Simulation summary

## GdPdSi3 in I4mm
r2SCAN+rVV10 results
K<sub>0</sub>: 121 GPa

## AlPd<sub>6</sub>V in P4/mmm
PBEsol results
K<sub>0</sub>: 205 GPa

## VTi<sub>2</sub>O<sub>4</sub> in C2/m
r2SCAN+U results
K<sub>0</sub>: 148 GPa

## W<sub>2</sub>SnO<sub>8</sub> in P2/c
r2SCAN results
K<sub>0</sub>: 118 GPa

## ordered Mg<sub>0.75</sub>Cd<sub>0.25</sub>Fe<sub>2</sub> in R3m
r2SCAN results
K<sub>0</sub>: 102 GPa

## Sr<sub>5</sub>Ge<sub>2</sub>Bi in I4/mcm
r2SCAN results
K<sub>0</sub>: 33 GPa

## ZnAlON in P3m1
r2SCAN results
K<sub>0</sub>: 181 GPa

## SnPt<sub>7</sub> in Fm-3m
r2SCAN results
K<sub>0</sub>: 244 GPa

## TiTeS in P3m1
r2SCAN+rVV10 results
K<sub>0</sub>: 33 GPa

## HgP<sub>2</sub> in P-3m1
r2SCAN+D4 results
K<sub>0</sub>: 32 GPa

## InGeSe<sub>3</sub> in R-3
r2SCAN results
K<sub>0</sub>: 23 GPa

## Pt<sub>2</sub>Sr<sub>3</sub> in R-3
r2SCAN+rVV10 results
K<sub>0</sub>: 41 GPa

## InAlSeS2 in P61
r2SCAN+rVV10 results
K<sub>0</sub>: 35 GPa

## BiSc<sub>2</sub>Te in R-3m
r2SCAN+rVV10 results
K<sub>0</sub>: 67 GPa

## Al<sub>4</sub>Pr<sub>3</sub>LaO<sub>12</sub> in R32
r2SCAN results
K<sub>0</sub>: 205 GPa

## Zr<sub>2</sub>GeTe in P6<sub>3</sub>/mmc
r2SCAN results
K<sub>0</sub>: 103 GPa

## Cd2Sn2SbAs3 in C2
r2SCAN+rVV10 results
K<sub>0</sub>: 54 GPa

## Mg2SiO4 in P-3m1
r2SCAN results
K<sub>0</sub>: 125 GPa
experiment: Mg2SiO4 (forsterite, Pnma): bulk modulus = 127.5 GPa (ultrasonic)

## GaTi<sub>4</sub>C<sub>2</sub> in Cmcm
r2SCAN+rVV10 results
K<sub>0</sub>: 182 GPa

## ZrScAs<sub>2</sub> in I4<sub>1</sub>/amd
r2SCAN results
K<sub>0</sub>: 110 GPa

## Zr<sub>2</sub>CS MAX phase in P6<sub>3</sub>/mmc
r2SCAN results
K<sub>0</sub>: 173 GPa
experiment: bulk modulus = 186 GPa (powder, 295 K, synchrotron XRD in a diamond anvil cell to 46 GPa)

## Ni<sub>12</sub>Fe<sub>3</sub>Nb in P4/mmm
r2SCAN results
K<sub>0</sub>: 217 GPa

## CsBe4P3 in P4/mmm
r2SCAN+rVV10 results
K<sub>0</sub>: 59 GPa

## TiFe<sub>2</sub>Ba<sub>3</sub>O<sub>8</sub> in Ama2
r2SCAN+U results
K<sub>0</sub>: 109 GPa